Calculated properties

crystal; symmetry; system; theory; remark; result; observed
NbMo3S8; P-6m2; -; RPBE; doubtful; electronic density of states near the Fermi level (within about 0.4 eV) 0.186 states/eV per atom; -
KCsClI; P4/mmm; -; GLLB-SC; -; effective mass of electrons 0.45 m₀; -
V2TaNbSe8; C2/m; -; DFT-PBEsol; -; electronic density of states near the Fermi level (within about 0.4 eV) 0.757 states/eV per atom; -
MgF2; Imma; started as C2/m; DFT-PBE; -; structural energy difference relative to the Imma form -0.01 meV/atom; -
AgAsO2; C2; +1.5% uniaxial strain along [001]; HSE06@PBE; -; computed lowest direct bandgap 3.857 eV; -
LuNbP2I2; Pm; +1.5% biaxial strain in the (100) plane; MACE-MPA-0+D3(BJ) (machine-learned potential); -; "elastic strain energy 3.155 meV/atom; average in-plane stress (tensile positive) 1.193 GPa"; -
ordered Ge0.25Si0.75C; Pmm2; -; PET-MAD-S 1.6 (machine-learned potential); -; V/N 10.7 A^3/atom; -
TiSSe; P-6m2; on the lattice of MoSSe; r2SCAN+rVV10; -; electronic density of states near the Fermi level (within about 0.2 eV) 0.298 states/eV per atom; -
BaCd2CTe; P3m1; -; DFT (LDA); -; heat of formation 0.07 eV per atom; -
NbAs; P-6m2; -; DFT-r2SCAN; -; V/N 17.6 A^3/atom; NbAs (I41md): volume = 17.39 Å³/atom (diffraction)
HfSn3O8; Pmmm; at 4.5 GPa; DFT-PBE; -; computed lowest direct bandgap 1.142 eV; -
PbHgSeTe; P6_3mc; -; PBE+D3(BJ); doubtful; "average high-frequency dielectric constant 12.52; direction-averaged n(0) 3.538"; -